Simulation summary

* Ti3Se5Te (R3): r2SCAN+D3(BJ) average volume per atom 22.8 Å³/atom
* AuZn (P2_1/m): PET-MAD-S 1.6 (machine-learned potential) average volume per atom 15.8 Å³/atom; vs experiment: AuZn (Pm-3m): volume = 15.58 Å³/atom (diffraction)
* Zn2CdSnO4 (Imm2): SevenNet-0 (machine-learned potential) average volume per atom 17.1 Å³/atom
* Ir3Co (I4/mmm), -2% uniaxial strain along [001]: DFT-LDA (remark: doubtful) average volume per atom 12.8 Å³/atom
* Zr2Co3NiSi4 (C222): PET-OMat-S (machine-learned potential) average volume per atom 13.6 Å³/atom
* tetragonal cesium lead bromide, -3% uniaxial strain along [100]: r²SCAN average volume per atom 40.4 Å³/atom; vs experiment: unstrained CsPbBr3 (Pnma): volume = 39.83 Å³/atom (diffraction)
* Rb2PbHfSe4 (P2/m): r²SCAN average volume per atom 30.5 Å³/atom
* TaNi2B4 (Immm): r²SCAN average volume per atom 8.6 Å³/atom